Simulation summary

When PtPdTe4 in P2_1/c, No. 14 is calculated with PBEsol, the lattice constant a is 6.615 angstrom, the b-axis lattice constant is 6.605 angstrom, the c-axis lattice parameter is 6.585 angstrom, the calculated density is 9.373 g/cm³, the average nearest-neighbor distance is 2.713 angstrom and the conventional-cell β is 90.85 deg.
We ran r2SCAN on the neutral O interstitial (O_i) in Sn3Si4 in Cm, No. 8 (42 atoms per supercell) and found that its maximum change in position of a host atom is 0.397 angstrom.
When CuZr2Sb3 in P-4m2, No. 115 is calculated with PBEsol, the volume is 21 Å³ per atom. In experiments on it, the volume is 22.51 Å³/atom (diffraction).
When AgBiMo2O8 in I-4, No. 82 is calculated with PBEsol, the volume is 13 Å³ per atom.
We ran PBE+D3(BJ) on a nanosheet of Hf2ZrS6 in P-31m, No. 162 (1L) and found that its EA is 5.2 eV.
We ran LDA on a neutral P-on-Ga antisite (PGa) (next to 1 P and 3 Sb) in Ga3PAsSb in P3m1, No. 156 (24 atoms per supercell) and found that its calculated electronic gap between occupied and empty levels is 0.000 eV.
When substitutional As on the S site (AsS) in CdI2-type hafnium(IV) sulfide ((0001)-oriented, in-plane biaxial strain of -1%, 1 of 18 sites doped) is calculated with PBE+D3(BJ) (remark: doubtful), the total magnetization of the cell is 0.331 μ_B and the max. atomic spin moment ms is 0.071 μ_B.
When Ni2GeSi in Pmc2_1, No. 26 is calculated with PBEsol, the volume is 12 Å³ per atom.
When InAlPSb in P3m1, No. 156 is calculated with PET-OMat-S (machine-learned potential), the volume is 28 Å³ per atom.
We ran WC on the InGa3As3Sb (010) surface in Cm, No. 8 (film thickness 10.4 Å) and found that its ionization energy is 4.8 eV.
When the (010) surface plane of CaF2 (calcium difluoride) in Pnma, No. 62 (film thickness 3.6 Å) is calculated with r2SCAN, the EA is 1.2 eV.
We ran PBEsol on In4GaP3As2 in Cm, No. 8 and found that its lattice constant a is 7.196 angstrom, its b-axis lattice constant is 4.155 angstrom and its c-axis lattice parameter is 17.19 angstrom.
When the neutral O vacancy (VO) (site 4 of 6) in Hf3ZrO8 in Amm2, No. 38 (24-atom simulation cell, with respect to the elemental phases) is calculated with PBEsol (remark: doubtful: it includes the strain energy of another functional's geometry), the formation enthalpy is 6.3 eV.
When the neutral Al vacancy (VAl) in TiNi2Al in Fm-3m, No. 225 (32 atoms per supercell) is calculated with PBE, the density of electronic states g(E) within roughly 0.4 eV on either side of the Fermi level is 0.809 states/eV per atom.
We ran HSE06 on orthorhombic perovskite barium lead oxide and found that its calculated energy band gap is 0.6 eV.
We ran PBEsol on W3Ta3B2P2 in Amm2, No. 38 and found that its volume is 13 Å³ per atom.
We ran PBE+D3 on a sheet of Sb2S3 in R-3m (3 layers) and found that its EA is 5.2 eV.
We ran rev-vdW-DF2 on a nanosheet of GeSb2Se2Te2 in R3m, No. 160 (1L) and found that its formation energy from the elements is -0.1 eV per atom.
We ran PBEsol on the PdIr (10-11) surface in R-3m, No. 166 (film thickness 4.7 Å) and found that its density of electronic states g(E) within roughly 0.2 eV on either side of the Fermi level is 1.418 states/eV per atom.
When substitutional Cd on the In site (CdIn) in KInTe2 in I4/mcm, No. 140 (1-in-8 replacement) is calculated with LDA (remark: doubtful: it includes the strain energy of another functional's geometry), the substitution energy E_sub is 0.9 eV.
When WVS4 in Pmmn, No. 59 is calculated with rev-vdW-DF2, the density of electronic states g(E) within roughly 0.4 eV on either side of the Fermi level is 0.455 states/eV per atom.
We ran revPBE on the GaAl2AsSb2 (11-20) surface in P3m1, No. 156 (film thickness 4.3 Å) (remark: doubtful: it includes the strain energy of another functional's geometry) and found that its specific surface energy is 0.4 J/m^2.
When the ZrPtSi2 (100) surface in Pmn2_1, No. 31 (film thickness 8.1 Å) is calculated with LDA (remark: doubtful: it includes the strain energy of another functional's geometry), the specific surface energy is 1.5 J/m^2.
We ran BLYP on the neutral Cr vacancy (VCr) in CaCrF4 in I4/mcm, No. 140 (24-atom simulation cell, with respect to the elemental phases) (remark: doubtful: it includes the strain energy of another functional's geometry) and found that its formation enthalpy is 1.4 eV.